DFT results

| crystal | space group | system | functional | volume [Å³/atom] | experiment |
|---|---|---|---|---|---|
| orthorhombic dichromium carbide (Cr₂C) | Fddd | -4.5% equibiaxial strain in (001) | DFT-PBEsol | 8.2 | - |
| monoclinic InLi₂MnSe₄ | P2/m | - | PET-OMat-S (machine-learned potential) | 20.6 | - |
| monoclinic C₃Si₇ | Cm | - | DFT-r2SCAN | 13.6 | - |
| SnHgZn2S4 | I-42m | -3% biaxial strain in the (001) plane | PET-MAD-S 1.6 (machine-learned potential) | 23.6 | - |
| tetragonal Ni₂TaZn | P4/mmm | - | DFT-HSE06 | 12.9 | - |
| orthorhombic CdS₃Sn₂ | Cmcm | - | r²SCAN+rVV10 | 23.0 | - |
| monoclinic ordered Zr₀.₂₅Ti₀.₇₅S₂ | C2/m | - | r²SCAN+D3(BJ) | 20.6 | - |
| Ge2Cd2S3Te | Cm | - | PET-MAD-S 1.6 (machine-learned potential) | 23.1 | - |
| tetragonal magnesium metagermanate (MgGeO₃) | P4mm | - | r²SCAN+D3(BJ) | 11.1 | MgGeO3 (C2/c): volume = 10.88 Å³/atom (293 K, diffraction) |
| tetragonal La₃Ni₂S₆ | I4/mmm | -1.2% equibiaxial strain in (001) | DFT-PBEsol | 20.6 | - |
| Mo4CrSi3 | I4/mcm | - | DFT-r2SCAN | 13.7 | - |
| orthorhombic Al₄Pt₂TiW | Pmm2 | - | DFT-r2SCAN | 15.2 | - |